Computed values

Q: What does DFT-PBEsol give for intermetallic Ti2MoPt (space group Fm-3m, no. 225)?
A: The volume is 15.0 Å³/atom.

Q: What does SevenNet-0 (machine-learned potential) give for Hg2Pb2SeSTe2 (space group Pmm2, no. 25)?
A: The volume is 37.5 Å³/atom.

Q: What does PET-OMat-S (machine-learned potential) give for intermetallic Ru3Ir5 (space group Amm2, no. 38) (under biaxial strain of +1.2% in the (001) plane)?
A: The volume is 14.5 Å³/atom.

Task: estimate the MACE-MPA-0 (machine-learned potential) result for ordered W0.5Mo0.5N (space group Imm2, no. 44) (+1.2% uniaxial strain parallel to [010]).
Answer: volume 9.9 Å³/atom

Task: estimate the DFT-PBE result for YBaSiH (space group P-6m2, no. 187).
Answer: volume 25.2 Å³/atom

Q: What does PBE+D3(BJ) give for VPtS4 (vanadium platinum sulfide) (space group P2/m, no. 10)?
A: The volume is 17.4 Å³/atom.

Task: estimate the DFT-PBE result for Pd2BaPAs (space group P4/mmm, no. 123) (under biaxial strain of +2% in the (001) plane).
Answer: volume 22.6 Å³/atom

Task: estimate the PBE+D3 result for zinc-blende aluminium arsenide.
Answer: volume 23.2 Å³/atom
Measurements on it find a volume of 22.67 Å³/atom (diffraction).

Task: estimate the PET-OMat-S (machine-learned potential) result for Ga3SbN4 (space group P-43m, no. 215).
Answer: volume 13.6 Å³/atom

Task: estimate the DFT-PBEsol result for Pt2CdSe3 (platinum cadmium selenide) (space group P-3m1, no. 164).
Answer: volume 20.5 Å³/atom

Q: What does MACE-MPA-0 (machine-learned potential) give for La2ScAlO6 (space group P4/mmm) (at 4 GPa)?
A: The volume is 12.0 Å³/atom.

Task: estimate the DFT-PBEsol result for intermetallic SrMg (space group Pm-3m, no. 221).
Answer: volume 35.3 Å³/atom

Task: estimate the DFT-PBE result for ordered Hf0.25Ti0.75O2 (space group P2/m, no. 10) (under biaxial strain of -2.4% in the (001) plane).
Answer: volume 11.0 Å³/atom

Task: estimate the MACE-MPA-0 (machine-learned potential) result for spinel cobalt ferrite.
Answer: volume 11.4 Å³/atom

Q: What does DFT-PBEsol give for AlBN2 (space group Cm, no. 8)?
A: The volume is 8.6 Å³/atom.

Task: estimate the PET-OMat-S (machine-learned potential) result for B2 ruthenium monoaluminide (space group Pm-3m, no. 221) (at a pressure of 3 GPa).
Answer: volume 13.4 Å³/atom
In experiments on RuAl (Pm-3m) at ambient pressure, the volume is 13.39 Å³/atom (diffraction).